Q: What does HSE12s give for CaSrSi (F$\bar{4}$3m)?
A: The calculated smallest direct gap is 0.842 eV and the hole mass (harmonic mean over directions) is 0.611 m_e.

Q: What does HSE06 hybrid DFT give for TiSiO$_{4}$ (I$\bar{4}$)?
A: The calculated smallest direct gap is 6.163 eV.

Task: estimate the HSE06 hybrid DFT result for MgZn$_{5}$CdS$_{7}$ (Cm).
Answer: calculated smallest direct gap 3.135 eV

Q: What does r2SCAN-L give for AuIrS$_{2}$ (R$\bar{3}$m) (+2% uniaxial strain along [0001])?
A: The calculated smallest direct gap is 1.351 eV.

Task: estimate the mBJ result for CaC2 (P42/mnm).
Answer: calculated smallest direct gap 3.164 eV

Q: What does HSE06 hybrid DFT give for KLaO$_{2}$ (P6$_{3}$/mmc)?
A: The calculated smallest direct gap is 5.307 eV.

Q: What does v2-sregTM give for ordered Mg$_{0.5}$Zn$_{0.5}$S$_{0.25}$Se$_{0.75}$ (P3m1) (-1% uniaxial strain along [11-20])?
A: The calculated smallest direct gap is 1.907 eV.

Q: What does r2SCAN meta-GGA give for Cs$_{2}$NaInF$_{6}$ (Fm$\bar{3}$m)?
A: The calculated smallest direct gap is 6.548 eV.

Q: What does HSE06 hybrid DFT give for In$_{6}$AlSb$_{7}$ (R3m)?
A: The calculated smallest direct gap is 0.516 eV.

Task: estimate the HSEsol result for FrK$_{4}$Br$_{5}$ (Immm) (+3.6% uniaxial strain along [010], other dimensions held).
Answer: calculated smallest direct gap 5.113 eV

Q: What does DFT (PBEsol) give for BaO$_{2}$ (Immm)?
A: The calculated smallest direct gap is 1.940 eV.

Q: What does B3PW91 give for MgHg4STe4 (I-4m2)?
A: The calculated smallest direct gap is 0.675 eV.

Q: What does DD-r2SCANH give for Rb$_{2}$YGaBr$_{6}$ (R$\bar{3}$) (on the lattice of Rb2ScGaBr6)?
A: The calculated smallest direct gap is 4.968 eV.

Q: What does r2SCAN meta-GGA give for Ba$_{2}$Y$_{2}$AgAuSe$_{2}$Te$_{4}$ (Amm2)?
A: The calculated smallest direct gap is 1.358 eV.

Q: What does DFT-LDA give for InAl5N4As2 (R3) (+2.4% biaxial strain in the (0001) plane, other dimensions held)?
A: The calculated smallest direct gap is 1.454 eV.

Q: What does HSE06 hybrid DFT give for Ca$_{3}$S$_{2}$Te (P$\bar{3}$m1)?
A: The calculated smallest direct gap is 2.985 eV.

Task: estimate the HSE06 hybrid DFT result for BaCu2O2 (I41/amd) (+3% shear strain between [100] and [001]).
Answer: calculated smallest direct gap 2.596 eV, energy relative to the unstrained cell 1.021 meV/atom and shear stress 0.661 GPa

Q: What does GW (G₀W₀@r2SCAN) give for Ag2GeSeTe2 (Cmc21)?
A: The calculated smallest direct gap is 0.575 eV.

Q: What does HSE06 hybrid DFT give for W2CrSe4Te2 (P3m1) (-3.6% uniaxial strain along [0001]) (remark: not the ground state; doubtful)?
A: The calculated smallest direct gap is 1.174 eV.

Q: What does LDA (VWN) give for 10H-SiC (P3m1)?
A: The calculated smallest direct gap is 3.073 eV.
When SiC (3C, F-43m) is measured, the smallest direct gap is 6.0 eV (298 K).

Q: What does DD-RSH-CAM+SOC give for wolframite InTaO4 (P2/c)?
A: The calculated smallest direct gap is 6.780 eV.

Q: What does optPBE-vdW give for Kr (Pm$\bar{3}$n) (at 1.5 GPa)?
A: The calculated smallest direct gap is 6.940 eV.
As measured, Kr (solid, Fm-3m) at ambient pressure has a band gap of 11.7 eV (from Wannier series limit, n=2 and 3 lines, optical exciton series).

Task: estimate the HSE06 hybrid DFT result for Rb$_{2}$HgSiSe$_{4}$ (I$\bar{4}$2m) (on the lattice of K2HgSiSe4).
Answer: calculated smallest direct gap 2.951 eV

Task: estimate the B1WC result for Ga$_{4}$NAs$_{2}$Sb (I$\bar{4}$2m) (at 0.5 GPa).
Answer: calculated smallest direct gap 1.254 eV

Task: estimate the HSE06 hybrid DFT result for BaMg$_{2}$As$_{2}$O$_{8}$ (R$\bar{3}$) (at 6 GPa).
Answer: calculated smallest direct gap 5.766 eV

Task: estimate the HSE06 hybrid DFT result for V$_{2}$MoO$_{8}$ (Cmm2) (-2% biaxial strain in the (001) plane).
Answer: calculated smallest direct gap 2.836 eV

Task: estimate the HSE06 hybrid DFT result for ordered AuAlSe$_{0.5}$S$_{1.5}$ (Cm).
Answer: calculated smallest direct gap 3.196 eV

Q: What does HISS give for α-SnS (-1.5% biaxial strain in the (001) plane)?
A: The calculated smallest direct gap is 1.881 eV, the energy relative to the unstrained cell is 1.576 meV/atom and the mean in-plane stress, positive in tension is -0.681 GPa.
In the lab, unstrained SnS (alpha-SnS, orthorhombic Pnma) shows a smallest direct gap of 1.3 eV (single crystal, 300 K, spectroscopic ellipsometry).

Q: What does DFT-LDA give for CaCd2ZnSe4 (R3m)?
A: The calculated smallest direct gap is 0.716 eV.

Q: What does r2SCAN meta-GGA give for Hf2N2Se (P63/mmc) (+1.5% biaxial strain in the (0001) plane)?
A: The calculated smallest direct gap is 2.083 eV.

Q: What does TPSSh give for Ga2SiTe (I-42d) (+1% uniaxial strain along [001])?
A: The calculated smallest direct gap is 1.566 eV.

Task: estimate the HSE06 hybrid DFT result for YScIn$_{2}$N$_{4}$ (P4mm) (-1% uniaxial strain along [001]).
Answer: calculated smallest direct gap 1.748 eV